ZrNi4Zn (F-43m): calculated and measured properties

Lattice constant a
- calculated, r2SCAN: 6.711 Å
- calculated, PBEsol: 6.683 Å
- expt.: 6.792 Å (powder, X-ray diffraction)